rev-vdW-DF2 gives SnGeSe2 (space group Pmn21) (-0.8% biaxial strain in the (010) plane) a strain energy E_s of 0.981 meV atom⁻¹ and an average in-plane normal stress (+ tensile, − compressive) of -0.712 GPa.
DFT (PBEsol) predicts that Mo5Cr2 (space group Fmmm) (+2% biaxial strain in the (001) plane, other dimensions held) (remark: doubtful) has a strain energy E_s of 20.70 meV atom⁻¹.
revTPSS gives In2GaPSb2 (space group I-4m2) a formation energy from the elements of -0.06 eV per atom.
RPBE gives a two-dimensional structure of Ni2PClBr2 (remark: doubtful) a work function of 5.66 eV.
DFT (PBE) gives NbTaC (space group P3m1) a K_0 of 240 GPa.
GFN1-xTB (tight binding) gives beta-Ga2O3 ((001)-plane biaxial strain: +4.5%, cell clamped out of plane) a strain energy E_s of 36.83 meV atom⁻¹ and an average in-plane normal stress (+ tensile, − compressive) of 10.68 GPa.
CHGNet 0.3.0 (machine-learned potential) predicts that WNi (space group P4/mmm) ((001)-plane biaxial strain: -0.8%) (remark: without LO-TO splitting) has a maximum zone-center phonon frequency (no LO-TO splitting) of 184 cm⁻¹.
r2SCAN meta-GGA predicts that Hf3CN2 (space group Fmmm) has an average volume per atom of 11.9 Å3/atom.
DFT (PBE) gives InMn2AlSn2 (space group P4mm) (spins ferromagnetic) a computed band gap of 0.00 eV.
MACE-MPA-0 (machine-learned potential) predicts that TiTaSi4 (space group Amm2) (uniaxially strained by +0.5% along [010]) has an average volume per atom of 14.5 Å3/atom.
DFT (PBE) predicts that PrFe6Si6 (space group P6/mmm) has a formation energy from the elements of -0.39 eV per atom.
r2SCAN meta-GGA gives CsFeGaF6 (space group Imma) a largest single-site spin moment (m_max) of 3.700 Bohr magnetons.
PBEsol+D3 predicts that InGaAs2 (space group P3m1) has a formation energy from the elements of -0.23 eV per atom.
DFT (PBE) predicts that MgS (space group P63mc) has an average volume per atom of 23.1 Å3/atom. Measurements on MgS (Fm-3m) find a volume of 17.61 Å³/atom (diffraction).
DFT (PBEsol) gives Mn3NiC (space group P4/mmm) (remark: doubtful) a DOS within ~0.2 eV of E_F of 0.662 states/eV per atom, a spin polarization ratio near the Fermi energy of 56.06 % and a largest single-site spin moment (m_max) of 3.541 Bohr magnetons.
HSE03 gives AlBN2 (space group R3m) a computed band gap of 4.17 eV.